crystal; space group; case; measured; method; incompressibility [GPa]
AuPd2AgSn2; P-3m1; -; -; DFT-PBEsol; 132
B2 BrCs; -; at 4 gigapascals; BrCs (Pm-3m) at ambient pressure: bulk modulus 15.8 GPa (295 K, average of room-temperature measurements in Landolt-Börnstein); DFT-PBE; 30
Co2Si2Zr; I4/mmm, No. 139; at 15 gigapascals; -; PET-OMAD-S (machine-learned potential); 249
hexagonal TeZn; P63mc, No. 186; -; TeZn (zinc blende (TeZn-I), F-43m): bulk modulus 50.6 GPa (powder, high-pressure XRD); bond-order (force field); 59